First-principles data

| formula | symmetry | case | experimental value | method | remark | result |
|---|---|---|---|---|---|---|
| Mn1 Se8 V3 | P-3m1 | - | - | DFT-HSE06 | - | magnetic moment per atom 0.6 Bohr magnetons per atom |
| La2AuCu | P4/mmm | - | - | DFT-PBEsol | - | formation energy -0.4 eV per atom |
| Ge1 Se1 | P3m1 | using the GeS cell parameters | unstrained Ge1 Se1 (gamma, hexagonal layered, P63mc): highest zone-centre phonon 269 cm⁻¹ (Raman spectroscopy) | r2SCAN+rVV10 | doubtful: it relaxed to a cell whose proportions differ from the given one's by over 8%; without LO-TO splitting | maximum zone-center phonon frequency (no LO-TO splitting) 290 1/cm |
| In2Ga3P5 | I-4m2 | - | - | DFT-r2SCAN | - | average volume per atom 22 Å3/atom |
| Ba1 Li2 O4 Sn1 | I-42m | - | - | DFT-HSE06 | - | calculated smallest direct gap 4.421 eV |
| C3 Ge2 Zr1 | Imm2 | - | - | DFT-PBEsol | - | polycrystalline shear wave velocity 3.073 km s⁻¹; Debye temperature (elastic) 433.9 K |
| Mo1 N3 V2 | R32 | using the Ta2MoN3 cell parameters | - | DFT-r2SCAN | without LO-TO splitting | maximum zone-center phonon frequency (no LO-TO splitting) 492 1/cm |
| Ca1 Cd1 Cl2 H2 O2 | P3m1 | - | - | DFT-r2SCAN | - | CBM effective mass 0.47 m₀ |